ordered Zn0.5Cd0.5Ga2O4 [F-43m, #216], -3% biaxial strain in the (001) plane / DFT-PBEsol / average volume per atom: 10.7 Å³/atom
CaCl2 [Fm-3m, #225] / DFT-PBE / static dielectric constant: 11.0 [measured: CaCl2 (deformed rutile, Pnnm): static permittivity = 10.5]
KZrPBr2 [P-6m2] / GW (G₀W₀@LDA) / theoretical smallest direct gap: 1.946 eV
PbSiCSn [P3m1, #156] / DFT-PBE (remark: doubtful: it includes the strain energy of another functional's geometry) / enthalpy of formation: 0.40 eV atom⁻¹
Ti2HfCN2 [Imm2, #44] / DFT-PBE / enthalpy of formation: -1.62 eV atom⁻¹
Co2Pt3Si10 [I4/mmm, #139] / SevenNet-l3i5 (machine-learned potential) / average volume per atom: 14.7 Å³/atom
Ta2NbCN2 [Ima2, #46] / PET-OMat-S (machine-learned potential) / average volume per atom: 11.8 Å³/atom
Ga3V3N8 [P-6, #174] / PET-OMAD-S (machine-learned potential) / wavenumber of the lowest-lying optical phonon at the Brillouin zone centre (negative if imaginary): -37.92 cm-1
Sc2H3P3O9 [P63/m], -0.75% biaxial strain in the (0001) plane / DFT-PBE / unit-cell parameter a: 8.480 angstrom / c-axis lattice parameter: 7.814 angstrom / ρ: 2.251 g/cm^3 / average nearest-neighbor distance: 1.551 angstrom / shortest Sc–neighbor distance in the first coordination shell: 2.026 angstrom / maximum distance from Sc to its first-shell neighbors: 2.217 angstrom [measured: unstrained Sc2H3P3O9 (P63/m): a = 8.306, c = 7.697 Å (293 K, diffraction)]
ordered Al0.5Ga0.5As [Ima2, #46] / PW91 (remark: doubtful: it includes the strain energy of another functional's geometry) / enthalpy of formation: -0.43 eV atom⁻¹
C7Si5 [Cm] / AM05 / average volume per atom: 9.8 Å³/atom
Ga3N2P [P3m1, #156] / r2SCAN+D3(BJ) / electronic DOS in a window of about ±0.4 eV centered on the Fermi energy: 0.052 states/eV per atom